Computed values

[DFT (LDA)] cubic calcium metasilicate perovskite [Pm-3m]: volume per atom = 8.9 Å³ per atom; vs observed: CaSiO3 (P-1): volume 13.36 Å³/atom (diffraction)
[PET-MAD-S 1.6 (machine-learned potential)] Y2CdCu [P4/mmm]: volume per atom = 23.4 Å³ per atom
[MS0] ordered In0.5Al0.5Sb [P-4m2], -0.8% biaxial strain in the (001) plane: volume per atom = 31.9 Å³ per atom
[DFT-PBEsol] LaBiO4 [C2/c]: volume per atom = 14.7 Å³ per atom
[r²SCAN-L] KScZr2O6 [Imm2]: volume per atom = 13.0 Å³ per atom
[SevenNet-l3i5 (machine-learned potential)] Sr2SiS4 [P21/m]: volume per atom = 25.0 Å³ per atom
[DFT-r2SCAN] Mg2Sn3S3Se2 [R-3m]: volume per atom = 23.1 Å³ per atom
[DFT-HSE06] Ba4Ge3O10 [I4/mmm], -1.5% uniaxial strain along [110]: volume per atom = 12.9 Å³ per atom
[PET-OMat-S (machine-learned potential)] MnIrCoGe [F-43m], at 9 GPa: volume per atom = 12.7 Å³ per atom
[DFT-r2SCAN] Ba2AuIn3 [Cm]: volume per atom = 31.1 Å³ per atom
[DFT (LDA)] BaSr2MgO [P4/mmm]: volume per atom = 29.1 Å³ per atom
[PET-OMAD-S+D3(BJ) (machine-learned potential)] Ga2Se2S [Cm]: volume per atom = 20.8 Å³ per atom
[DFT-PBEsol] MgZnO2 [P-6m2], at 8 GPa: volume per atom = 10.6 Å³ per atom
[PET-OMAD-S (machine-learned potential)] ordered Ba0.5Sr0.5In2S2Se2 [C222], at 4 GPa: volume per atom = 25.3 Å³ per atom
[DFT-PBEsol] half-Heusler MnCoTe, +1.5% uniaxial strain along [111]: volume per atom = 16.1 Å³ per atom
[DFT-PBEsol] Pr2CoCu3B4 [C222]: volume per atom = 12.4 Å³ per atom
[PET-OMAD-S (machine-learned potential)] Sc5GaN6 [Pmmm]: volume per atom = 10.9 Å³ per atom
[optPBE-vdW] BeZn2Ge3As6 [C2]: volume per atom = 22.7 Å³ per atom
[DFT-PBEsol] ordered Al0.5Ga1.5S2Te [Cm]: volume per atom = 25.1 Å³ per atom
[PET-OMAD-S (machine-learned potential)] LaPtSn3 [I4mm]: volume per atom = 25.1 Å³ per atom
[SevenNet-0+D3(BJ) (machine-learned potential)] In2AlN3 [P3m1], -1% uniaxial strain along [0001]: volume per atom = 13.8 Å³ per atom
[r²SCAN+SOC] YMoN3 [Cmcm]: volume per atom = 13.5 Å³ per atom
[DFT-r2SCAN] benitoite-type BaSi4O9: volume per atom = 12.3 Å³ per atom
[PET-MAD-S 1.6+D3(BJ) (machine-learned potential)] AlSbO4 [Cmmm]: volume per atom = 10.2 Å³ per atom